With r²SCAN, we obtain for ilmenite-type NaMgCl₃ an electronic contribution to the dielectric constant of 2.58, an ionic part of the relative permittivity of 3.35, a refractive index of 1.61, a birefringence δ of 0.015, a reflectivity below the band gap of 0.054 and an electronic dipole polarizability of 9.39 Å³ per formula unit. In the lab, NaMgCl3 (phase not stated) shows a refractive index of 1.586 (at 589 nm, least principal value).
With r²SCAN, we obtain for FeGa₂S₄ (iron thiogallate) [I-42m] (remark: without LO-TO splitting) a highest Γ-point phonon frequency of 364 1/cm.
With r²SCAN, we obtain for NiCu₃ [I4/mmm] an intrinsic resistivity at 300 K of 2.4 μΩ·cm. As measured, Cu0.75Ni0.25 (alloy, Fm-3m) has a resistivity of 30.6 μΩ cm (polycrystal, 293 K, annealed, nominal composition).
With r²SCAN, we obtain for Sr5Nb4O15 [P-3m1] (remark: has imaginary modes) a min. phonon freq. (imag. as negative) of -136 1/cm, a maximum phonon frequency of 877 1/cm and an ωLO,max at Γ of 877 1/cm.
Calculations on electrons in SeO2 [P42/mbc] with HSE06+SOC yield a maximum power factor per unit relaxation time (PF/τ) at room temperature of 10 ×10¹⁰ W/(m K² s), a maximum power factor per unit relaxation time (PF/τ) at 600 K of 20 ×10¹⁰ W/(m K² s) and a maximum power factor per unit relaxation time (PF/τ) at 900 K of 29 ×10¹⁰ W/(m K² s).
Calculations on Ca4GdO(BO3)3 [Cm] with r2SCAN and HSE06 yield a total (electronic + ionic) dielectric constant of 10.4. Measurements on Ca4GdO(BO3)3 (Cm) find a static permittivity of 13.3 (along b, capacitance at 100 kHz).
Calculations on K₂SrCdSb₂ [Pmc2₁] with r2SCAN+rVV10 and r2SCAN yield a maximum e33 over all directions of 0.50 C/m², a maximum d33 over all directions of 17.1 pC/N, a maximum shear piezoelectric response d_shear of 23.8 pC/N, a magnitude of the hydrostatic piezoelectric coefficient dh of 1.7 pC/N, a maximum g33 over all directions of 111 mV m/N and a largest squared electromechanical coupling coefficient for thickness vibration of 3.9 %.
Calculations on Ca₅V₃O₁₃ [P6₃/m] with r²SCAN (remark: without LO-TO splitting) yield a highest Γ-point phonon frequency of 950 1/cm.
Calculations on AlSe (aluminum monoselenide) [C2/m] (600 K) with r2SCAN+rVV10 yield a phononic part of the thermal conductivity for heat flow along the crystallographic a axis of 1.1 W m⁻¹ K⁻¹, a b-axis lattice thermal conductivity of 7.0 W m⁻¹ K⁻¹ and a LTC along the c-axis of 1.4 W m⁻¹ K⁻¹.
Calculations on La₂Si₂O₇ (lanthanum disilicate) [P1] with r²SCAN yield a Kurtz–Perry effective second-harmonic generation coefficient dKP of 0.67 pm/V, a maximum SHG coefficient d for parallel pump and harmonic polarizations of 1.21 pm/V and a Miller δ of 0.047 pm/V.
Calculations on YIn(PO₄)₂ [I-4m2] (600 K) with r²SCAN yield a phononic part of the thermal conductivity for heat flow along the crystallographic a axis of 3.3 W m⁻¹ K⁻¹, a b-axis lattice thermal conductivity of 3.3 W m⁻¹ K⁻¹ and a LTC along the c-axis of 4.4 W m⁻¹ K⁻¹.
Calculations on MgInAlS₄ [I-4] with r²SCAN yield a theoretical electronic band gap of 2.99 eV.
With r2SCAN+SOC, we obtain for Sc3SnB [Pm-3m] (remark: The undoped crystal's own electrons and holes change the coefficient by 10 μV/K or more up to 10²¹ per cm³ at 300 K, up to 10²¹ at 600 K and up to 10²¹ at 900 K, and the second set's often at heavier doping and lower temperature too. Those values hang on the overlap, and on giving electrons and holes the same relaxation time. r2SCAN can close a real gap. HSE06 gives these bands no gap) a S (undoped, 300 K) of 36 μV/K, a S (undoped, 600 K) of 37 μV/K and a S (undoped, 900 K) of 35 μV/K.
Calculations on La₂MgNiO₆ [R-3] (300 K) with r2SCAN+U yield an intragrain lattice thermal conductivity along a for a grain size of 100 nm of 2.5 W m⁻¹ K⁻¹, an intragrain lattice thermal conductivity along b for a grain size of 100 nm of 2.5 W m⁻¹ K⁻¹ and a grain-interior phonon thermal conductivity parallel to c at 100 nm grain size of 3.0 W m⁻¹ K⁻¹.
With r2SCAN+rVV10, we obtain for MnPSe4 [C2/m] a one-dimensional rms displacement of Mn atoms at 0 K of 0.041 Å, a one-dimensional rms displacement of P atoms at 0 K of 0.051 Å and a one-dimensional rms displacement of Se atoms at 0 K of 0.042 Å.
With r2SCAN+SOC, we obtain for hole transport in AsP₃ [Cm] (remark: The undoped crystal's own electrons and holes change the coefficient by 10 μV/K or more up to 10¹⁹ per cm³ at 300 K, up to 10²⁰ at 600 K and up to 10²⁰ at 900 K, and the second set's often at heavier doping and lower temperature too. Those values, of which some even have their sign reversed, hang on the gap, and on giving electrons and holes the same relaxation time. r2SCAN usually makes a gap too narrow. HSE06 gives these bands a gap of 0.55 eV) a Seebeck coefficient (1e+18 cm⁻³ doping, 300 K) of 18 μV/K, a Seebeck coefficient (1e+19 cm⁻³ doping, 300 K) of 291 μV/K, a Seebeck coefficient (1e+20 cm⁻³ doping, 300 K) of 131 μV/K and a Seebeck coefficient (1e+21 cm⁻³ doping, 300 K) of 25 μV/K.